| crystal | space group | case | theory | result |
|---|---|---|---|---|
| MgGeTeO6 | P-31c | - | a hybrid's calculation of manganese's light (HSE06 ΔSCF on r²SCAN+U's structure, scaled to measurement) | Mn²⁺ emission energy 2.146 eV |
| Bi2SnTe4 | R-3m | - | r²SCAN+rVV10 | shear elastic modulus 16 GPa; Young modulus 42 GPa |
| Ta3HfN6 | P21/m | (10-2) slab | r2SCAN | E_vac − EF 3.64 eV |
| MnCr3V6 | P21/m | - | r2SCAN | largest atom-resolved magnetic moment 2.12 μB; saturation magnetization 0.00 T; magnitude of the spin polarisation P at the Fermi energy 0.00 % |
| AlCr2VB4 | Pmmm | - | PBEsol | formation energy -0.64 eV per atom |
| GaRhSc2 | P4/mmm | - | r2SCAN | shear elastic modulus 43 GPa; Young modulus 113 GPa |
| Cu4Si | I4/m | - | PBEsol | formation energy -0.09 eV per atom |
| KCd11(CN2)12 | C2/m | (101) surface | r2SCAN | E_surf 0.36 J/m² |
| BaCa2(AsO4)2 | R-3 | - | r2SCAN | cell volume per atom 13.5 Å³ per atom |
| PdRhLaGe2 | P4/nmm | - | r2SCAN | mass density 8.63 g/cm³; energy above the convex hull of competing phases 1 meV/atom; cohesive energy of the solid 5.17 eV per atom; Fermi-level density of states 0.40 per eV per atom |
| GaIr2O6 | P-421m | neutral O vacancy | r2SCAN | total magnetic moment difference (cell with one vacancy minus perfect cell) 0.08 μB |
| CrFeY2O6 | P21/c | - | r²SCAN+U | mass density 5.70 g/cm³; energy above the convex hull of competing phases 6 meV/atom |